When ScGa2AlN4 [I-4] is calculated with DFT-PBEsol, the cell volume per atom is 12 Å³ per atom. We ran DFT (LDA) on ScRh2NiB [P4/mmm] and found that its cell volume per atom is 12 Å³ per atom. When BiSF [P3m1] is calculated with r²SCAN+D3(BJ), the cell volume per atom is 20 Å³ per atom. When BaSrZn2In2 [P-3m1] is calculated with r²SCAN+SOC, the cell volume per atom is 29 Å³ per atom. When CoNi2Cu3Sn6 [R-3] is calculated with SOGGA, the cell volume per atom is 17 Å³ per atom. We ran DFT-PBEsol on Sc6IrRuPt4 [C2/m] and found that its cell volume per atom is 17 Å³ per atom. When Ga5AlN2Sb4 [P3m1] is calculated with DFT-PBEsol, the cell volume per atom is 23 Å³ per atom. We ran LAK on B19 MoPt (uniaxial [001] strain of +0.5%) and found that its cell volume per atom is 16 Å³ per atom. When V5Pd [Cmmm] is calculated with DFT-PBEsol, the cell volume per atom is 13 Å³ per atom. We ran DFT-PBEsol on Pt4GeSi [P4/mmm] and found that its cell volume per atom is 16 Å³ per atom. We ran DFT-HSE06 on MnGa2In6 [P-62m] and found that its cell volume per atom is 24 Å³ per atom. When Rb2TeBr4I2 [I4/m] is calculated with DFT-HSE06, the cell volume per atom is 41 Å³ per atom. When Ra2AsPH2 [Pm] is calculated with DFT-PBEsol, the cell volume per atom is 27 Å³ per atom. When ZrTaNb [I4mm] is calculated with DFT-PBEsol, the cell volume per atom is 19 Å³ per atom. We ran EAM (force field) on L10 AuCu (uniaxial [001] strain of -0.8%) and found that its cell volume per atom is 14 Å³ per atom. Experimentally, unstrained AuCu (P4/mmm) has a volume of 14.39 Å³/atom (diffraction). When Be2RuH6 [Fm-3m] is calculated with BLYP, the cell volume per atom is 6 Å³ per atom. We ran DFT (LDA) on Hg2CdSeTe2 [Cm] and found that its cell volume per atom is 32 Å³ per atom. We ran r²SCAN+SOC on MgLaY [I4mm] and found that its cell volume per atom is 31 Å³ per atom. We ran N12 on AuSn [P-6m2] and found that its cell volume per atom is 24 Å³ per atom. When AuSn (P63/mmc) is measured, the volume is 22.35 Å³/atom (diffraction). When L12 ZrRh3 [Pm-3m] is calculated with DFT (LDA), the cell volume per atom is 15 Å³ per atom. Measurements on it find a volume of 15.06 Å³/atom (diffraction). We ran DFT-HSE06 on CaHfN2 [P4/nmm] and found that its cell volume per atom is 16 Å³ per atom. We ran rVV10 on Ga2Se2S [Cm] and found that its cell volume per atom is 23 Å³ per atom. When NbNi2 [Immm] is calculated with TM, the cell volume per atom is 13 Å³ per atom. We ran optB88-vdW on MgTi5 [P-6m2] and found that its cell volume per atom is 18 Å³ per atom. When Zn2Cd3SSe4 [Imm2] is calculated with PET-OMat-S (machine-learned potential), the cell volume per atom is 27 Å³ per atom. We ran rev-vdW-DF2 on RuPt2Zn [I-4m2] and found that its cell volume per atom is 14 Å³ per atom. We ran N12 on Y2AuCu [P4/mmm] and found that its cell volume per atom is 22 Å³ per atom. We ran rev-vdW-DF2 on SrTiF6 [R-3m] and found that its cell volume per atom is 13 Å³ per atom. We ran rVV10 on AlGeTe3 [P-31m] and found that its cell volume per atom is 31 Å³ per atom. When ZrWMo2Si8 [P4/mmm] is calculated with r²SCAN+SOC, the cell volume per atom is 14 Å³ per atom. We ran DFT-PBEsol on MgZn5S4Se2 [P3m1] and found that its cell volume per atom is 21 Å³ per atom. When Ag3NbSe2Te2 [Cmm2] is calculated with DFT-PBEsol, the cell volume per atom is 29 Å³ per atom.